Simulation summary

With optPBE-vdW, we obtain for C52H32N6 (P-1, no. 2) (pressure: 1 GPa) a calculated smallest direct gap of 1.420 eV.
Calculations on In2HgCu2Se5 (Cm, no. 8) with r2SCAN0 yield a calculated smallest direct gap of 1.169 eV.
Calculations on Pb2CdBr6 (P-31m) with RS-DDH yield a calculated smallest direct gap of 4.139 eV.
Calculations on Ti4K2O9 (C2/m, no. 12) (+1.2% uniaxial deformation along [010]) with DD-RSH-CAM yield a calculated smallest direct gap of 6.683 eV. Experiment gives unstrained Ti4K2O9 (C2/m) a band gap of 3.54 eV (optical absorption edge).